Simulation summary

PBEsol predicts that Zn3MgSTe2Se (space group Pmm2) (remark: doubtful) has a static dielectric constant κ of 10.3. DD-PBE0 predicts that Cs4Br2IClF4 (space group Amm2) has a calculated E_gap of 5.47 eV. HISS+SOC gives In3GaP4 (space group Pmm2) (on the lattice of In3GaAs4) a calculated smallest direct gap of 1.200 eV. Measurements on In0.75Ga0.25P (P63mc) find a band gap of 1.6 eV (nanostructure, 10 K, photoluminescence assigned to band-to-band emission). PBEsol+D3 gives KGeSb (space group P6_3mc) a formation energy from the elements of -0.25 eV/atom.